Task: estimate the MS-PBEl result for S₂Se₄WZr₂ (space group P3m1) (remark: doubtful: it includes the strain energy of another functional's geometry).
Answer: E_form -0.94 eV per atom

When BaTiF6 (R-3m) is measured, a = 7.368, c = 7.252 Å (BaSiF6 type).
Task: estimate the r²SCAN result for BaTiF6 (space group R-3m).
Answer: mass per unit volume 4.355 g/cc, mean nearest-neighbour distance 1.989 Å, unit-cell parameter a 7.396 Å, unit-cell parameter c 7.224 Å and mean bond length between the Ti site and its 6 nearest neighbours 1.876 Å

Task: estimate the LDA result for PPt₅Ti (space group P4/mmm) (+1% biaxial strain in the (001) plane).
Answer: electronic DOS in a window of about ±0.2 eV centered on the Fermi energy 0.644 states/eV per atom

Q: What does HISS give for Co₂HfPt₂Zn₂Zr (space group P4̄m2) (on the lattice of HfZrCo2Ni2Zn2)?
A: The theoretical band gap is 0.00 eV.

Task: estimate the r2SCAN+SOC result for LiYbRhSb (space group F-43m) (remark: 4f moments left out).
Answer: magnetic moment 0.01 Bohr magnetons per atom

Q: What does r²SCAN give for MgPdNiIn (space group F-43m)?
A: The mass per unit volume is 8.110 g/cc, the mean nearest-neighbour distance is 2.725 Å, the unit-cell parameter a is 6.293 Å and the mean bond length between the Pd site and its 8 nearest neighbours is 2.725 Å.

Q: What does HSE06 give for Cd₅SSeTe₃ (space group Cm) (+1.5% biaxial strain in the (001) plane)?
A: The unit-cell parameter a is 23.72 Å, the unit-cell parameter b is 4.551 Å, the unit-cell parameter c is 6.181 Å, the mass per unit volume is 5.455 g/cc, the mean nearest-neighbour distance is 2.701 Å and the distance from cadmium to the closest atom in its first coordination shell is 2.573 Å.

In the lab, unstrained CH4N2S (Pnma) shows a volume of 11.27 Å³/atom (diffraction).
Task: estimate the PET-MAD-S 1.6+D3(BJ) (machine-learned potential) result for thiourea (CH₄N₂S) (space group Pnma) (+2.4% uniaxial strain along [001]).
Answer: average volume per atom 10.6 A^3/atom